Within PET-OMat-S (machine-learned potential), Sc2RuZn4 in P4/nmm is found to have a mean atomic volume of 16.5 Å³/atom.

A neutral missing bismuth atom (site 2 of 2) in CsRbMg2Bi2 in P4mm (cell size N_atoms = 48) was studied in PBEsol (remark: doubtful), where its net μ_spin per cell equals 0.485 μ_B and its largest atomic spin magnetic moment equals 0.021 μ_B.

A neutral missing tellurium atom (site 4 of 4) in W2TiMoTe8 in P-6m2 (cell size N_atoms = 36) was studied in rev-vdW-DF2, where its density of states within about 0.4 eV of the Fermi energy equals 0.152 states/eV per atom.

Within HISS, the (100) surface of ScCoFeGe2 in I-4m2 (3.9 Å film) is found to have a net magnetic moment μ of 0.97 Bohr magnetons per atom.

Within r2SCAN+rVV10, a neutral missing manganese atom in MnCo2Ga4 in P4/mmm (cell size N_atoms = 28) (remark: doubtful: the run may have ended in a false, metastable or unconverged electronic or spin state) is found to have a spin polarization ratio near the Fermi energy of -0.50 % and a net μ_spin per cell of 2.049 μ_B.

Ta2WCu in P4/mmm was studied in PET-OMat-S (machine-learned potential), where its ΔEf equals 0.03 eV/atom.

In3AlSb3As in Pm was studied in r2SCAN, where its ΔEf equals -0.26 eV/atom.

Within LDA, a (1 0 0)-oriented Zn5SeTe4 surface in I-4m2 (8.5 Å slab) is found to have a conduction band minimum below the vacuum level of 3.66 eV.

The (110) surface of MgRuIrSn in F-43m (6.7 Å film) was studied in r2SCAN, where its E_vac − EF equals 4.47 eV.

CdIn11Al12N24 in Amm2 was studied in MS1, where its largest atomic spin magnetic moment equals 0.231 μ_B.

a (11-20)-oriented VCo2Si3 surface in R3m (3.7 Å slab) was studied in r2SCAN, where its theoretical energy gap equals 0.00 eV.

Within PBEsol+SOC, C11b Cr2Al is found to have a density of states within about 0.4 eV of the Fermi energy of 0.778 states/eV per atom.

A neutral H interstitial in Mg12Nd in C2/m (26-atom cell) was studied in PBEsol, where its maximum host-atom displacement equals 0.081 Å.

Lithium substituting for silicon in CuSiO3 in Pmma (x_Li = 25%) was studied in HSE06+D3(BJ) (remark: not the ground state), where its theoretical width of the largest electronic gap close to EF equals 1.978 eV, its net μ_spin per cell equals 3 μ_B and its largest atomic spin magnetic moment equals 0.555 μ_B. In the lab, undoped CuSiO3 (dehydrated dioptase, R-3) shows a band gap of 3.52 eV (powder, 300 K, UV-VIS reflectance).

ZrTiSe4 in P2/m was studied in r2SCAN+SOC, where its density of states within about 0.4 eV of the Fermi energy equals 0.210 states/eV per atom.

Within WC, Mn5ZnGa4 in P4/mmm is found to have a density of states within about 0.4 eV of the Fermi energy of 0.568 states/eV per atom, a spin polarization ratio near the Fermi energy of -29.06 % and a largest atomic spin magnetic moment of 2.480 μ_B.